First-principles data

According to HSE06, BiCdO2I (No. 11) has a calculated band gap of 3.02 eV. Experimentally, BiCdO2I (alloy, I4/mmm) has a band gap of 2.52 eV (nanostructure, optical absorption edge).

According to HSE06, Tl2SiP2 (No. 72) has a calculated band gap of 0.00 eV.

According to HSE06, Ra3SnS4 (No. 160) has a calculated band gap of 2.31 eV.

At the HSE06 level, CaAgBr3 (No. 167) shows a calculated band gap of 4.44 eV.

At the r²SCAN level, MgB8O6 (No. 166) shows a calculated band gap of 2.86 eV.

According to HSE06, RuOCl2 (Immm) has a calculated band gap of 2.14 eV.

At the r2SCAN+rVV10 level, AcAgSb2 (No. 129) shows a calculated band gap of 0.00 eV.

According to r²SCAN, SrAlSn (P3m1) has a calculated band gap of 0.00 eV.

At the HSE06 level, Tl2ZrF6 (No. 164) shows a calculated band gap of 5.98 eV.

At the HSE06 level, galena (lead sulphide) (No. 225) shows a calculated band gap of 0.87 eV. In the lab, it shows a band gap of 0.42 eV (NaCl type, 300 K, direct).

According to r²SCAN, LiPt2Ga (No. 139) has a calculated band gap of 0.00 eV.

At the an optimally tuned hybrid with spin-orbit coupling level, CaInBr3 (No. 63) shows a calculated band gap of 4.77 eV.

According to HSE06, Li3CuCl4 (No. 139) has a calculated band gap of 3.39 eV.

At the HSE06 level, Li2CaTe2 (No. 164) shows a calculated band gap of 3.19 eV.

At the r²SCAN level, CaSiB (No. 187) shows a calculated band gap of 0.00 eV.

According to HSE06, carbon nitride (No. 121) has a calculated band gap of 4.31 eV.

According to HSE06, InSnSbO6 (No. 149) has a calculated band gap of 3.10 eV.

At the r2SCAN+rVV10 level, KScSeS (No. 10) shows a calculated band gap of 1.80 eV.

At the HSE06 level, LiLuO2 (No. 141) shows a calculated band gap of 5.89 eV.

According to r²SCAN, CoNiSnSb (No. 156) has a calculated band gap of 0.00 eV.

According to HSE06, LiCuO2 (No. 14) has a calculated band gap of 2.39 eV.

According to r²SCAN, lithium aluminum bromide (No. 82) has a calculated band gap of 5.20 eV.

At the r2SCANh level, HoCuSnCl6 (No. 146) (remark: 4f levels left out) shows a calculated band gap of 3.59 eV.

At the HSE06 level, GaAlN2 (No. 156) shows a calculated band gap of 4.24 eV.